Simulation summary

RbAg₃Te₂ (space group #12) was studied in DFT-HSE06, where its calculated Eg equals 0.96 eV.
BaHf(BO₃)₂ (space group #167) was studied in DFT-r2SCAN, where its calculated Eg equals 5.40 eV.
Within r2SCAN, from the Fermi surface, Tc₂Si (space group #62) is found to have an average plasma frequency of 3.28 eV.
TiCrC₂ (space group #194) was studied in DFT-r2SCAN (remark: only rough, in a semimetal), where its principal plasma energy ratio ħω_p,mid/ħω_p,max equals 0.99.
Within TASK, BaCeN2 (space group P63/mmc) is found to have a calculated TASK band gap indirectness (E_dir − Eg) of 0.28 eV.
NdGaO3 (space group Pnma) was studied in DFT-HSE06 (remark: 4f levels left out), where its calculated smallest direct gap equals 5.68 eV. Measurements on it find a smallest direct gap of 6.29 eV (generalized ellipsometry).
The (010) surface of TaPd5 (space group Cmmm) was studied in DFT-r2SCAN, where its surface energy γ equals 1.38 J m-2.
Within DFT-HSE06, CaSc2O4 (space group Pnma) is found to have a 300 K lattice thermal conductivity (LTC) along a from the Peierls–Boltzmann equation using HSE06 of 4.68 W/m·K, a BTE-calculated LTC along the b axis at room temperature using HSE06 of 11.07 W/m·K, a phonon thermal conductivity along c at room temperature from Boltzmann transport calculations with the HSE06 hybrid functional of 4.64 W/m·K, a phonon MFP at 50% of cumulative κL at room temperature from the HSE06 Boltzmann transport equation of 19.8 nm, an isotropic average of κl at room temperature in the absence of isotopic disorder (HSE06 Boltzmann transport calculation) of 6.83 W/m·K and a 4ph share of the total scattering rate of heat-carrying phonons at room temperature (HSE06 phonon BTE) of 9.3 %.